When Co3ZnAl2 (No. 123) is calculated with GGA-PBEsol, the density of states within about 0.2 eV of the Fermi level is 0.369 states/eV per atom, the shear modulus (Hill average) is 117.1 GPa, the Young's modulus (Hill average) is 291.9 GPa, the elastic constant C11 is 302.3 GPa, the elastic constant C12 is 136.2 GPa and the elastic constant C13 is 139.4 GPa.

We ran rev-vdW-DF2 on WCrSi2C4 (No. 156) and found that its density of states within about 0.2 eV of the Fermi level is 0.396 states/eV per atom, its spin polarisation near the Fermi level is 2.68 % and its largest spin moment on one atom is 1.738 μB.

When cubic SiAs2 is calculated with HSE, the theoretical band gap is 0.00 eV.

We ran GGA-PBEsol on VTiTaO6 (No. 102) and found that its volume is 10.7 Å³ per atom.

When NbMoGe2Si2 (No. 38) is calculated with SevenNet-l3i5 (machine-learned potential), the bulk modulus is 178 GPa.

When Mo2O2Br7Cl (P1) is calculated with HSE06+D3(BJ), the theoretical band gap is 1.34 eV.

We ran HSE on La2P (No. 141) and found that its bulk modulus is 44 GPa.

We ran GGA-PBEsol on HfNb2O4 (No. 141) and found that its density of states within about 0.4 eV of the Fermi level is 0.304 states/eV per atom.

We ran GGA-PBEsol on HfAl2 (No. 65) (remark: without LO-TO splitting) and found that its highest zone-center phonon is 328 cm⁻¹.

When Mg2In2O5 (No. 160) ([0001] axis strained uniaxially by +3%) is calculated with GGA-PBEsol, the static dielectric constant is 15.6.

We ran GGA-PBEsol on AlNbO4 (No. 109) and found that its theoretical smallest direct gap is 2.101 eV.

We ran GGA-PBEsol on B2 NiAl ([110] axis strained uniaxially by +1%) and found that its volume is 11.8 Å³ per atom. When unstrained NiAl (Pm-3m) is measured, the volume is 11.96 Å³/atom (diffraction).